Computed values

r2SCAN meta-GGA predicts that GaCuCo2Sc4 (R-3m, no. 166) has a ρλ product along the least favorable axis of 20.7 ×10⁻¹⁶ Ω m² and a degree of spin polarization of the current of 45 %.
r²SCAN+rVV10 predicts that BiGd (Fm-3m, no. 225) has an elastic constant C11 of 146 GPa, an elastic constant C12 of 14.6 GPa and an elastic constant C44 of 23.1 GPa.
r2SCAN meta-GGA gives SrPd2Sb2 (P4/nmm) a bandwidth of hyperbolic dispersion of 0.00 eV and a mean interband ε″ (800–2500 nm) of 35.
r2SCAN meta-GGA predicts that C4H5AgN4S2 (P-1, no. 2) has a band gap Eg neglecting spin-orbit coupling (r2SCAN) of 3.30 eV.
r²SCAN+U predicts that Co5P8O28 (P-1, no. 2) has a Co 3d orbital occupancy per atom of 6.8, a normalized first moment of the occupied Co 3d projected density of states about the VBM of -5.22 eV, a P 3p orbital occupancy per atom of 1.1, a normalized first moment of the occupied P 3p projected density of states about the VBM of -5.85 eV, an O 2p orbital occupancy per atom of 5.0 and a normalized first moment of the occupied O 2p projected density of states about the VBM of -3.50 eV.
r²SCAN+U predicts that PaFeCsO5 (C2/c, no. 15) has an effective mass of electrons at an angle of 15° to the crystallographic a axis of 0.70 m₀, a me*[010] of 0.79 m₀ and a me* at 15° from the ab-plane normal of 1.9 m₀.
r2SCAN meta-GGA predicts that Ga4Ir3NiSr2 (P-4m2, no. 115) has a shear modulus of 36.2 GPa, a Young's modulus (Y) of 98.4 GPa, a transverse contraction ratio of 0.36, a crystallographic density Dx of 9.68 g/cc, a bulk modulus of elasticity of 115 GPa and a universal anisotropy index A^U of 0.33.
In experiments on BaNaB9O15 (R3c), the volume is 11.88 Å³/atom (diffraction). r2SCAN meta-GGA predicts that BaNaB9O15 (R3c, no. 161) has an atomic volume of 12.0 Å3/atom.